{"formula": "triclinic C12H11Cl3CoN6", "sg": "P-1", "case": "at 1 GPa", "xc": "r²SCAN+rVV10", "V/N [A^3/atom]": 10.9, "experiment": "C12H11Cl3CoN6 (P-1) at ambient pressure: volume = 11.87 Å³/atom (100 K, diffraction)"}
{"formula": "orthorhombic Mn3Sn2", "sg": "Pnma", "case": "-2.25% biaxial strain in the (001) plane", "xc": "HSE12", "remark": "doubtful", "V/N [A^3/atom]": 20.5}
{"formula": "Mn4CuTe8", "sg": "F-43m", "xc": "r2SCAN meta-GGA", "V/N [A^3/atom]": 26.7}
{"formula": "tetragonal FePd2Ni5", "sg": "I4/mmm", "case": "at 6 GPa", "xc": "DFT (PBEsol)", "V/N [A^3/atom]": 11.3}
{"formula": "tetragonal Au3TaTe4", "sg": "P-42m", "case": "+2% biaxial strain in the (001) plane", "xc": "r2SCAN meta-GGA", "V/N [A^3/atom]": 29.6}
{"formula": "cubic Cd3SbBr3", "sg": "Pm-3m", "xc": "HSE06 hybrid DFT", "V/N [A^3/atom]": 28.6}
{"formula": "Nb3Ru2Mo4", "sg": "P-3m1", "xc": "r²SCAN-L", "V/N [A^3/atom]": 16.0}
{"formula": "CaMg3La2Pt4", "sg": "C222", "xc": "DFT (PBEsol)", "V/N [A^3/atom]": 21.6}
{"formula": "tetragonal Mn8Ge", "sg": "I4/mmm", "xc": "HSE06 hybrid DFT", "V/N [A^3/atom]": 10.6}
{"formula": "monoclinic FrCsAu6Se4", "sg": "C2/m", "case": "+2.4% biaxial strain in the (010) plane", "xc": "HSE06 hybrid DFT", "V/N [A^3/atom]": 35.7}
{"formula": "monoclinic PtI2Br", "sg": "C2/c", "case": "+2% biaxial strain in the (001) plane", "xc": "MACE-MPA-0 (machine-learned potential)", "V/N [A^3/atom]": 36.3}
{"formula": "Ba2TiTaO6", "sg": "Fm-3m", "case": "at 4.5 GPa", "xc": "DFT (PBEsol)", "V/N [A^3/atom]": 12.8}
{"formula": "B2 VRu", "sg": "Pm-3m", "case": "+2.4% uniaxial strain along [111]", "xc": "CHGNet 0.3.0 (machine-learned potential)", "V/N [A^3/atom]": 13.7, "experiment": "unstrained VRu (Pm-3m): volume = 13.37 Å³/atom (diffraction)"}
{"formula": "orthorhombic ordered Ba0.25Sr0.75O2", "sg": "Fmmm", "xc": "DFT (PBEsol)", "V/N [A^3/atom]": 15.6}
{"formula": "demicheleite-(Br) (BiSBr)", "case": "+2.4% biaxial strain in the (010) plane", "xc": "r²SCAN+D3(BJ)", "V/N [A^3/atom]": 28.5, "experiment": "unstrained BiSBr (Pnma): volume = 26.00 Å³/atom (diffraction)"}
{"formula": "rhombohedral Ag7Zr6F31", "sg": "R-3", "case": "+0.5% uniaxial strain along [11-20]", "xc": "PET-OMat-S (machine-learned potential)", "V/N [A^3/atom]": 13.1, "experiment": "unstrained Ag7Zr6F31 (R-3): volume = 12.61 Å³/atom (diffraction)"}
{"formula": "hexagonal Xe", "sg": "P63/mmc", "case": "at 4.5 GPa", "xc": "HSE06+D3", "V/N [A^3/atom]": 42.0}
{"formula": "trigonal ordered Hf0.5Zr1.5PbAs", "sg": "P3m1", "xc": "r2SCAN meta-GGA", "V/N [A^3/atom]": 22.8}
{"formula": "monoclinic AgCu4NiSn2", "sg": "Pm", "case": "+2% biaxial strain in the (010) plane", "xc": "SevenNet-0 (machine-learned potential)", "V/N [A^3/atom]": 15.1}
{"formula": "trigonal ScGe2SbTe5", "sg": "P3m1", "xc": "DFT-LDA", "V/N [A^3/atom]": 28.1}
{"formula": "cubic PdAuAl2", "sg": "Fm-3m", "xc": "DFT (PBEsol)", "V/N [A^3/atom]": 14.9}
{"formula": "rhombohedral Sr4CoAg3", "sg": "R-3m", "xc": "DFT (PBEsol)", "remark": "not the ground state", "V/N [A^3/atom]": 26.7}
{"formula": "tetragonal Fe4Ni3", "sg": "I4/mmm", "xc": "r2SCAN meta-GGA", "V/N [A^3/atom]": 11.3}
{"formula": "hexagonal Sc6CoSe2", "sg": "P-62m", "xc": "mBEEF", "V/N [A^3/atom]": 19.7}